First-principles data

formula	space group	functional	cell volume per atom [Å³ per atom]	experiment
Bi4Si3O12	I-43d	r2SCAN0	14.3	volume = 14.32 Å³/atom (diffraction)
RbSb	P2_12_12_1, orthorhombic	PBEsol	41.8	volume = 42.17 Å³/atom (diffraction)